GGA-PBEsol run on thortveitite (Sc2Si2O7) (space group C2/m) finished: formation energy = -3.27 eV atom⁻¹
LDA run on SrSnP (space group P4/nmm) finished: density of states within about 0.2 eV of the Fermi energy = 0.266 states/eV per atom
LDA run on ordered MgS0.5Te0.5 (space group P3m1), -3% uniaxial strain along [0001], other dimensions held finished: calculated E_g (direct) = 1.561 eV
GGA-PBEsol run on RbGaH4 (space group F-43m) finished: ε(0) = 5.8
HSE run on AgHg2GaTe4 (space group I-42m), -1.2% biaxial strain in the (001) plane finished: atomic volume = 32.8 Å^3/atom
r²SCAN run on Li3Ru (space group P63/mmc) (remark: doubtful) finished: atomic volume = 13.9 Å^3/atom
MACE-MPA-0 (machine-learned potential) run on VNiGa (space group I4mm) (remark: without LO-TO splitting) finished: highest phonon wavenumber at q = 0 (without LO–TO splitting) = 243 cm⁻¹
RS-DDH run on RbI2 (space group C2/m), on the lattice of CsI2 finished: calculated E_g (direct) = 3.492 eV
HSE run on Ta5Ru (space group Cmmm) finished: lowest q = 0 optical phonon frequency ν_opt (minus sign if imaginary) = 105.7 cm⁻¹
GGA-PBEsol run on BaAs3 (space group C2/m) finished: density of states within about 0.2 eV of the Fermi energy = 0.122 states/eV per atom
HSE06+D3(BJ) run on AsTeS2 (space group P1) finished: calculated electronic band gap = 1.10 eV
r²SCAN run on MnRhPtGa (space group F-43m) finished: atomic volume = 14.2 Å^3/atom
HSE run on SrLaAg2Si2 (space group P-3m1) finished: formation energy = -0.47 eV atom⁻¹
vdW-DF3-opt1 run on YZrN2 (space group C2/m) finished: atomic volume = 13.0 Å^3/atom
HISS+SOC run on Mg5ZnTe6 (space group P-31m), +2% uniaxial strain along [0001], other dimensions held finished: calculated E_g (direct) = 0.568 eV, strain energy = 3.215 meV atom⁻¹, uniaxial tensile stress (negative in compression) = 1.980 GPa
LDA run on β-SrBr2 finished: atomic volume = 31.1 Å^3/atom; vs expt.: SrBr2 (P4/n): volume = 32.22 Å³/atom (diffraction)